Simulation summary

r²SCAN run on Hf9Re5 (P63/mmc) finished: ΔH_f = -0.27 eV/atom
r2SCAN+rVV10 run on Hg3AlAsTe3 (R3m, #160) finished: ΔH_f = -0.22 eV/atom
r²SCAN run on Sr2CuH6 (Fm-3m, #225) finished: ΔH_f = -0.36 eV/atom
GGA-PBE run on CeRhBi (Pnma, #62) finished: cell volume per atom = 25.1 Å³/atom
r2SCAN+rVV10 run on Al(OH)2F·2H2O (Imm2, #44) finished: ΔH_f = -1.71 eV/atom
r²SCAN run on NaTiH4 (P4/mmm, #123) finished: ρ_calc = 2.32 g cm⁻³, energy relative to competing phases = 103 meV/atom, crystal binding energy relative to isolated atoms = 2.78 eV/atom, density of states at the Fermi energy = 0.08 per eV per atom
HSE run on Li3CaMg2Bi3 (Imm2, #44) finished: cell volume per atom = 27.8 Å³/atom
HSE run on AgInAt2 (I4/mcm) finished: ΔH_f = -0.33 eV/atom
r²SCAN run on LaAuCd (P-62m) finished: cell volume per atom = 25.2 Å³/atom; vs expt.: volume 24.74 Å³/atom (diffraction)
HSE06+D3 run on 4H-SnS2 (P63mc) finished: calculated E_g (direct) = 2.37 eV, ρ_calc = 4.64 g cm⁻³, energy relative to competing phases = -81 meV/atom; vs expt.: SnS2 (CdI2 type (C6), P-3m1): smallest direct gap 2.88 eV (direct transition, optical absorption); SnS2 (hexagonal, P-3m1): density 4.5 g/cm³
G₀W₀@r2SCAN run on LiPO3 (Pbcm), start: r²SCAN finished: minimum direct G0W0 band gap (r2SCAN starting point) = 10.02 eV, direct QP gap minus fundamental QP gap (G_0W_0 from r2SCAN) = 0.18 eV
r²SCAN run on MnFeCo2B2 (Fmm2, #42) finished: largest atomic magnetic moment = 2.72 μ_B, J_s = 1.68 T, abs(P(E_F)) = 37 %, E(lowest non-FM order) − E(FM) = 51 meV per magnetic atom
HSE run on BaPbF6 (R-3m, #166) finished: cell volume per atom = 16.2 Å³/atom; vs expt.: volume 15.08 Å³/atom (diffraction)
r²SCAN run on K6OSeI2 (Fm-3m, #225) finished: calculated energy band gap = 1.81 eV
HSE run on Li4CuCl5 (P2/m, #10) finished: calculated E_g (direct) = 4.43 eV
r2SCAN+rVV10 run on KInAl2Se4 (I422, #97) finished: ΔH_f = -1.04 eV/atom
r²SCAN run on BiScO3 (R-3, #148) finished: ρ_calc = 6.20 g cm⁻³, energy relative to competing phases = 68 meV/atom, crystal binding energy relative to isolated atoms = 5.47 eV/atom
r²SCAN run on Cu3Sn (Pm-3m) finished: cell volume per atom = 14.0 Å³/atom; vs expt.: Cu3Sn (Cmcm): volume 14.29 Å³/atom (293 K, diffraction)
r²SCAN run on Nb2Co7Pt11 (P4/mmm, #123) finished: total magnetic moment per atom = 0.00 μB/atom
r²SCAN run on Ca3La4Rh3 (I-43d) finished: ρ_calc = 5.74 g cm⁻³, energy relative to competing phases = 21 meV/atom, crystal binding energy relative to isolated atoms = 4.32 eV/atom, density of states at the Fermi energy = 0.79 per eV per atom
GGA-PBE run on HfNbV4 (R-3m) finished: cell volume per atom = 15.7 Å³/atom
GGA-PBE run on NaSn2IrS6 (C2/m, #12) finished: ΔH_f = -0.62 eV/atom
r²SCAN run on EuHg2 (P6/mmm, #191) finished: total magnetic moment per atom = 0.00 μB/atom
r2SCAN+U run on C2/c clinoferrosilite (FeSiO3) finished: ρ_calc = 4.06 g cm⁻³; vs expt.: FeSiO3 (orthoferrosilite, Pbca): density 3.9 g/cm³ (specific gravity of mineral)
HSE run on TiSiO4 (F-43m, #216) finished: calculated E_g (direct) = 6.19 eV, ρ_calc = 1.91 g cm⁻³, energy relative to competing phases = 36 meV/atom
the Hubbard-I limit (on PBEsol, with multiplets scaled to measurement) run on LiEuZn3O5 (R3m, #160) finished: CT energy (filled bands → 4f) = 3.27 eV, lanthanide valence in the Hubbard-I approximation = 3
r²SCAN run on KCu4SnSe4 (P4/mmm) finished: calculated energy band gap = 0.00 eV
r²SCAN run on W4FeCoB4 (P4/m, #83) finished: ΔH_f = -0.35 eV/atom
GGA-PBE run on WOs3 (P63/mmc, #194) finished: ρ_calc = 21.27 g cm⁻³, energy relative to competing phases = 26 meV/atom, crystal binding energy relative to isolated atoms = 8.43 eV/atom, density of states at the Fermi energy = 0.64 per eV per atom
r2SCAN+U run on Mo7O(P2O7)6 (Amm2, #38) finished: cell volume per atom = 13.7 Å³/atom
GGA-PBE run on Hf3Nb2Ga3 (P63/mcm, #193) finished: ρ_calc = 10.37 g cm⁻³, energy relative to competing phases = -54 meV/atom, crystal binding energy relative to isolated atoms = 5.60 eV/atom, density of states at the Fermi energy = 0.40 per eV per atom
r2SCAN+D4 run on As4TeSeS3 (P21) finished: ρ_calc = 3.98 g cm⁻³